[PBEsol] Ga5Al3N8 (P3m1): volume = 11.0 Å³ per atom
[r²SCAN+D3(BJ)+SOC] SnZrNb2S8 (P3m1), +1.6% biaxial strain in the (0001) plane: calculated band gap = 0.00 eV
[LDA] TaWCo6 (P-6m2), -0.75% biaxial strain in the (0001) plane: lattice constant a = 4.995 Å, lattice constant c = 4.055 Å, density = 13.62 g/cm³, mean distance to the nearest neighbour = 2.417 Å, shortest distance from W to its first shell of neighbours = 2.499 Å, longest distance from W to its first shell of neighbours = 2.517 Å
[SevenNet-l3i5 (machine-learned potential)] Y2ScAlO6 (R-3): shear modulus (Hill average) = 68.31 GPa, Young's modulus (Hill average) = 176.4 GPa, elastic constant C11 = 301.9 GPa, elastic constant C12 = 131.5 GPa, elastic constant C13 = 52.75 GPa, elastic constant C33 = 224.9 GPa
[r²SCAN] δ-AuSn (P63/mmc), +2% uniaxial strain along [11-20], other dimensions held: mean distance to the nearest neighbour = 2.849 Å, shortest distance from Au to its first shell of neighbours = 2.800 Å, longest distance from Au to its first shell of neighbours = 2.904 Å
[PBEsol] HfTaN2 (P-6m2), at 6 GPa: change in volume = -1.780 %
[PBEsol] SnSi3O8 (C2): volume = 15.6 Å³ per atom
[PET-OMat-S (machine-learned potential)] tetragonal strontium titanium oxide, +1.5% uniaxial strain along [001]: volume = 12.3 Å³ per atom; vs experiment: unstrained SrTiO3 (I4/mcm): volume 11.84 Å³/atom (diffraction)